Simulation summary

Q: What does HSE06 give for W2O5 in C2/c (-1% biaxial strain in the (001) plane)?
A: The E_strained − E_unstrained is 2.879 meV atom⁻¹ and the mean biaxial stress (tension positive) is -3.785 GPa.

Q: What does PET-MAD-S 1.6 (machine-learned potential) give for hexagonal BaCdNH in P6₃mc, No. 186 (remark: without LO-TO splitting)?
A: The highest phonon wavenumber at q = 0 (without LO–TO splitting) is 1446 cm⁻¹.

Q: What does r2SCAN give for rhombohedral RuZrNbN₂ in R3m, No. 160?
A: The D_calc is 8.344 g/cm³, the mean nearest-neighbor separation is 2.142 Å, the a-axis lattice constant is 3.135 Å, the length of lattice vector c is 21.98 Å and the average nearest-neighbor distance at the 3-coordinate Ru site is 2.019 Å.

Q: What does r2SCAN give for orthorhombic TaCoNi₂ in Amm2, No. 38?
A: The maximum first-shell Ni–neighbour separation r_max is 2.724 Å.

Task: estimate the vdW-DF3-opt1 result for trigonal ZrSnPt₃Se₁₀ in P3m1, No. 156 (+1.6% isotropic strain within the (0001) plane).
Answer: D(E) averaged from about 0.4 eV below to about 0.4 eV above EF 0.225 states/eV per atom

Q: What does r2SCAN give for rhombohedral CuIn₂Bi in R3m, No. 160 (under 1.5 GPa)?
A: The atomic volume is 24.1 Å^3/atom.

Q: What does PET-OMat-S (machine-learned potential) give for orthorhombic Ta₃Cr₅ in Cmmm, No. 65?
A: The softest optical mode frequency at q = 0 (negative if unstable) is 121.5 cm⁻¹.

Task: estimate the r2SCAN result for tetragonal HgPbSe₂ in P-4m2, No. 115 (same cell size and shape as CdHgSe₂).
Answer: computed smallest direct gap 0.845 eV

Q: What does PBEsol give for BaLi2GeS4 in P-421m?
A: The atomic volume is 23.6 Å^3/atom.

Task: estimate the r2SCAN result for trigonal YLuN₂ in P-3m1, No. 164 (+1.2% isotropic strain within the (0001) plane).
Answer: E_strained − E_unstrained 4.639 meV atom⁻¹ and mean biaxial stress (tension positive) 4.741 GPa

Q: What does r2SCAN give for orthorhombic ScZr₂In₃ in Cmmm, No. 65 (-3.6% isotropic strain within the (010) plane)?
A: The D(E) averaged from about 0.2 eV below to about 0.2 eV above EF is 0.737 states/eV per atom, the E_strained − E_unstrained is 30.35 meV atom⁻¹ and the mean biaxial stress (tension positive) is -6.352 GPa.

Task: estimate the HSE06 result for CdInAsTe in R3m.
Answer: computed VBM–CBM gap 0.38 eV

Q: What does r2SCAN give for rhombohedral Pb₂CGe in R3m, No. 160 (+0.75% [0001] uniaxial strain)?
A: The D(E) averaged from about 0.2 eV below to about 0.2 eV above EF is 0.234 states/eV per atom, the Fermi-surface average of vF is 5.758 10⁵ m/s, the E_strained − E_unstrained is 0.426 meV atom⁻¹ and the uniaxial stress (tension positive) is 0.680 GPa.

When C18H10Cl2O2S2 (P-1) is measured, the optical gap is 2.08 eV (295 K, optical spectroscopy).
Task: estimate the r2SCAN50 result for C18H10Cl2O2S2 in P-1.
Answer: computed VBM–CBM gap 4.36 eV

Q: What does SevenNet-0+D3(BJ) (machine-learned potential) give for rhombohedral ZrTiPt₂Si₂ in R3m, No. 160?
A: The ΔEf is -0.95 eV per atom.

Q: What does PBEsol give for Ti4NbMoNi2 in P4/mmm?
A: The C33 is 254.1 GPa, the C44 is 54.65 GPa, the Voigt-Reuss-Hill Poisson ratio ν_VRH is 0.352, the longitudinal acoustic velocity (polycrystalline average) is 5.774 km s⁻¹, the transverse sound velocity vt of the polycrystalline aggregate is 2.756 km s⁻¹ and the Debye characteristic temperature from elastic data is 378.1 K.

Task: estimate the rev-vdW-DF2 result for monoclinic NbWSe₅ in P2₁/m, No. 11.
Answer: D_calc 7.325 g/cm³, mean nearest-neighbor separation 2.534 Å, a-axis lattice constant 9.406 Å, unit-cell edge length b 3.439 Å, length of lattice vector c 10.26 Å and conventional unit cell angle β 113.4 deg

Task: estimate the optB86b-vdW result for monoclinic CuGeF₄ in C2/c, No. 15 (under 3 GPa).
Answer: magnetic moment 0.17 μ_B/atom

Q: What does MACE-MPA-0 (machine-learned potential) give for rhombohedral TiNb₃Co₇Cu in R3m, No. 160 (-3% [11-20] uniaxial strain)?
A: The atomic volume is 12.7 Å^3/atom.

Experimentally, CoGa (Pm-3m) has a volume of 11.98 Å³/atom (diffraction).
Task: estimate the HSE06 result for B2 CoGa.
Answer: atomic volume 11.4 Å^3/atom

Q: What does r2SCAN+SOC give for rhombohedral Rh₂NiAl₄ in R-3m, No. 166?
A: The D(E) averaged from about 0.2 eV below to about 0.2 eV above EF is 0.279 states/eV per atom.

Q: What does PET-OMat-S (machine-learned potential) give for tetragonal CoAg₅Al in I4mm, No. 107?
A: The ΔEf is 0.12 eV per atom.

Q: What does GAM give for orthorhombic FeMg₅Cd in Ama2, No. 40 (remark: not the ground state)?
A: The D(E) averaged from about 0.4 eV below to about 0.4 eV above EF is 0.720 states/eV per atom, the DOS spin polarization near EF is -52.31 % and the largest on-site spin moment is 2.688 Bohr magnetons.

Task: estimate the r2SCAN+rVV10 result for trigonal In₂ZrCl₆ in P-31m, No. 162.
Answer: ΔEf -1.62 eV per atom